Computed values

* orthorhombic dibarium silicate: rev-vdW-DF2 calculated band gap 4.91 eV
* cadmium monoantimonide (CdSb) in #61: HSE06, corrected for spin-orbit coupling calculated band gap 0.51 eV; vs experiment: band gap = 0.45 eV (298 K)
* marcasite-type ruthenium diarsenide, on the r2SCAN structure: LC-ωPBE calculated band gap 5.11 eV; vs experiment: optical gap = 0.8 eV (powder, 295 K, approximate, diffuse reflectance)
* α-FeP4 in P21/c, on the r2SCAN structure: r2SCAN0 calculated band gap 2.92 eV; vs experiment: band gap = 0.32 eV (monoclinic, 300 K, thermal gap, twice the resistivity activation energy, resistivity vs temperature)
* CuCsS6 in #2, on the r2SCAN+rVV10 structure: r2SCAN0 calculated band gap 2.70 eV; vs experiment: band gap = 2.2 eV
* monoclinic lithium metazirconate in #15: SCAN calculated band gap 4.45 eV; vs experiment: smallest direct gap = 5.5 eV (powder, UV-vis diffuse reflectance)
* SrHI3O9 in #14: PBE+D3 calculated band gap 3.10 eV
* Pb7O7BBr3 in #15, on the r2SCAN structure: B3LYP (remark: it relaxed far from the starting structure) calculated band gap 3.28 eV
* Fe2BP3O12 in P63/m, on the r2SCAN+U structure: HSE06 calculated band gap 4.11 eV
* PdAg2O2 in #71: r2SCANh calculated band gap 0.91 eV
* Rb2Zn3(SeO3)4 in P21/c, on the r2SCAN structure: HSE06 calculated band gap 5.64 eV
* PtS in P42/mmc, on the r2SCAN structure: G0W0@PBE calculated band gap 1.29 eV; vs experiment: optical gap = 0.8 eV (300 K, direct)
* B20 manganese silicide: r2SCAN0 calculated band gap 0.00 eV; vs experiment: band gap = 0 eV (a metal, no gap)
* defect chalcopyrite zinc gallium sulfide in #82, on the r2SCAN structure: G0W0@r2SCAN calculated band gap 3.99 eV
* CsOH in Cmc21: B3LYP calculated band gap 3.98 eV
* Cs2Ba3P4O14 in #19, on the r2SCAN structure: r2SCAN0 calculated band gap 7.66 eV